Calculated properties

According to DFT (PBEsol), RuFeCS (Pmn21) has a formation energy of 0.2 eV per atom. At the MACE-MPA-0 (machine-learned potential) level, GeSb2Se2Te2 (Imm2, orthorhombic) shows a formation energy of -0.1 eV per atom. At the DFT (PBE) level, YSc2N3 (Cmcm, orthorhombic) shows a formation energy of -1.8 eV per atom. According to DFT (PBEsol), geversite (platinum diantimonide) has a formation energy of -0.5 eV per atom. Experimentally, it has a formation enthalpy of -159.6 kJ/mol (powder, high-temperature direct synthesis calorimetry). According to MS2, InGaNSb (Pmm2, orthorhombic) has a formation energy of 0.1 eV per atom. At the DFT (PBE) level, MoRhIr2 (P3m1, trigonal) (remark: doubtful: it includes the strain energy of another functional's geometry) shows a formation energy of -0.1 eV per atom. At the DFT (PBE) level, Hf2CSn MAX phase shows a formation energy of -0.8 eV per atom. At the PET-OMat-S (machine-learned potential) level, TaV2C2Si (P3m1) shows a formation energy of -0.6 eV per atom. According to revTPSS, ordered Si0.5Ge0.125Sn0.375 (P2, monoclinic) has a formation energy of 0.1 eV per atom. At the revTPSS level, Hf3Nb3C2N4 (Cm) (remark: doubtful: it includes the strain energy of another functional's geometry) shows a formation energy of -1.3 eV per atom. At the rev-vdW-DF2 level, InGaAsCl (P3m1, trigonal) shows a formation energy of -0.2 eV per atom. According to DFT (PBE), ordered Mg0.25Cd0.25Zn0.5O (R3m, rhombohedral) has a formation energy of -1.6 eV per atom. According to DFT (PBE), Cr3Al2B (P4132) has a formation energy of -0.1 eV per atom. According to rev-vdW-DF2, TaNbCN (P-6, hexagonal) (remark: doubtful: it includes the strain energy of another functional's geometry) has a formation energy of -0.8 eV per atom. At the BLYP level, CoNiSn2 (Pnnm, orthorhombic) shows a formation energy of 0.1 eV per atom. At the DFT (r2SCAN) level, SrNb2C2 (P2/m, monoclinic) shows a formation energy of 0.0 eV per atom. At the revPBE level, aluminium oxide (R3m, rhombohedral) (remark: doubtful: it includes the strain energy of another functional's geometry) shows a formation energy of -2.7 eV per atom. In the lab, Al2O3 (α, R-3c) shows a formation enthalpy of -1678.5 kJ/mol. At the r2SCAN+D4 level, GaAlO3 (R3, rhombohedral) (remark: doubtful: it includes the strain energy of another functional's geometry) shows a formation energy of -2.8 eV per atom. At the MACE-MPA-0 (machine-learned potential) level, pyrite-type cobalt ditelluride (remark: doubtful: it includes the strain energy of another functional's geometry) shows a formation energy of -0.2 eV per atom. Experiment gives CoTe2 (Pnnm) a formation enthalpy of -19.5 kcal/mol (measured at 603-723 K, corrected to 298 K with estimated heat capacity change, emf cell). At the DFT (LDA) level, ZnNSe3 (C2/m, monoclinic) shows a formation energy of 0.2 eV per atom. According to PET-OMat-S (machine-learned potential), TaNbMoSi6 (P2221) (P2221 order with 0% unlike pairs) has a formation energy of -0.5 eV per atom. At the DFT (PBEsol) level, ScBN2 (R3, rhombohedral) shows a formation energy of -1.1 eV per atom. According to DFT (PBE), FeCo3PtNi3 (P-4m2, tetragonal) (remark: doubtful: it includes the strain energy of another functional's geometry) has a formation energy of 0.0 eV per atom. At the DFT (LDA) level, ordered InP0.375As0.625 (Pm, monoclinic) (Pm ordering, 46% unlike pairs) (remark: doubtful: it includes the strain energy of another functional's geometry) shows a formation energy of -0.2 eV per atom.